We ran PBE on SnGe2SiO8 (Immm) and found that its calculated electronic band gap is 1.82 eV.

When Pd2AuHg (Fm-3m) is calculated with RPBE, the calculated electronic band gap is 0.00 eV.

When Li4SiCS6 (C2) is calculated with PBE0@PBE, the calculated electronic band gap is 2.72 eV.

As measured, Ge2SSe (alloy, Pnma) has a band gap of 1.38 eV (polarised absorption and photoreflectance). When Ge2SSe (Amm2) is calculated with TASK, the calculated electronic band gap is 0.99 eV.

When Cu3TeS3Cl (R3m) is calculated with PBE, the calculated electronic band gap is 0.70 eV.

When Ge2SbGaTe5 (P3m1) is calculated with r2SCAN, the calculated electronic band gap is 0.00 eV.

We ran PBEsol on Sc5In2N7 (C2/m) ((001)-plane biaxial strain: -1.5%) and found that its calculated electronic band gap is 0.74 eV.

As measured, unstrained SnSe (orthorhombic GeS type, Pnma) has a band gap of 0.9 eV. When β-SnSe (Cmcm) ((010) in-plane biaxial strain of +1.6%, no out-of-plane cell relaxation) is calculated with HSE06@PBE (remark: doubtful), the calculated electronic band gap is 0.90 eV.